First-principles data

* NaLi₃O₄ (space group Cm, #8): RPA@r2SCAN E_f -1.4 eV per atom
* Al₂GaPAs₂ (space group Imm2, #44): MACE-MPA-0 (machine-learned potential) atomic volume 23 A^3/atom
* LaIrAl₃, film with its surfaces parallel to the (100) planes, ~9 Å thick, outermost Al replaced by In: PBEsol average nearest-neighbor distance 2.616 Å, vertical distance between the top and bottom atoms 7.581 Å, minimum distance d_min from a substitution site to any atom in the rest of the slab 2.660 Å
* Rb₂SrZn₂Se₃S (space group Cm, #8): HSE06 (remark: doubtful: it includes the strain energy of another functional's geometry) E_mix (ref. Rb₂SrZn₂S₄ and Rb₂SrZn₂Se₄, both C2/m) 8.884 meV/atom
* chalcopyrite BeGeN₂(110) slab, film thickness 7.4 Å: HSE06 computed band gap E_g 3.1 eV [experiment: bulk BeGeN2 (Pmc21): band gap 4.9 eV (powder, diffuse reflectance)]
* Cu₈In(100) slab (space group I4/mmm, #139), film thickness 7.8 Å: PBEsol (remark: doubtful) work function φ 4.6 eV
* CsInVCl₆ (space group P312, #149), neutral native vanadium interstitial, 27-atom supercell: r2SCAN (remark: not the ground state) greatest distance moved by any host atom 1.027 Å
* Ti₃ZnC (space group R3̄m, #166): PBEsol+DMFT computed band gap E_g 0.0 eV
* Sc₈InS₄(101) slab (space group I4/m, #87), film thickness 3.4 Å: HSE06 (remark: doubtful: it includes the strain energy of another functional's geometry) surface energy 1.2 J m-2
* La₈As₅P (space group I4̄, #82): vdW-DF3-opt1 D(E) averaged from about 0.4 eV below to about 0.4 eV above E_F 0.850 states/eV per atom
* HgMg2Se2Te (space group P3m1): HSE06 lattice constant a 4.371 Å, unit-cell parameter c 10.65 Å, theoretical density 5.038 g/cm3, average nearest-neighbor distance 2.645 Å, mean Se–neighbor distance (4 nearest neighbors) 2.625 Å
* YScO₃(101̄1) slab (space group R3̄, #148), film thickness 9.1 Å: r2SCAN computed E_g (direct) 3.593 eV